Calculated properties

formula; space group; case; method; remark; calculated min. direct gap [eV]; measured
Ga3PAsSb; Imm2; -; HSE06@PBE; -; 1.000; -
Mg2GeSiN4; Pc; -; DFT-r2SCAN; -; 4.286; -
β-trisilicon tetranitride; -; uniaxial strain ∥ [11-20]: +2%; PBE0@PBE; -; 6.701; unstrained Si3N4 (Fd-3m): band gap = 4.85 eV (powder, soft X-ray emission and absorption)
ordered SnS1.25Se0.75; Cm; Cm atomic arrangement with 33% mixed pairs; PBEsol0; -; 2.144; SnS1.25Se0.75 (alloy, P-3m1): optical gap = 1.71 eV (300 K, piezoreflectance)
Na2CdSe2O6; R-3m; -; PBE+D3(BJ); -; 4.013; -
BaIn2Te4; -; sheet, on the lattice of BaBi2Te4; DFT-r2SCAN; -; 1.133; -
Cd4HgTe5; Imm2; -; PBE0@PBE; -; 1.497; Cd4HgTe5 (alloy, F-43m): band gap = 1.05 eV (300 K, optical transmission)
MgZnTe2; P-4m2; -; DFT-r2SCAN; -; 2.018; -
alpha-gallium(III) arsenate; P3_121; -; mBJ; -; 5.606; -
α-aluminum orthoarsenate; -; with the lattice vectors of AlPO4; HSE06@PBE; -; 6.359; -
ilmenite-type magnesium metagermanate; R-3; uniaxial strain ∥ [11-20]: +0.75%; HSE06@PBE; -; 6.073; unstrained MgGeO3 (Pbca): optical gap = 5.68 eV (polycrystal, 295 K, diffuse reflectance)
hexagonal-diamond Ge; P63/mmc; +3% shear strain between [1-100] and [0001]; DFT-r2SCAN; doubtful: the gap is so narrow that the bands may be crossed or inverted; 0.049; -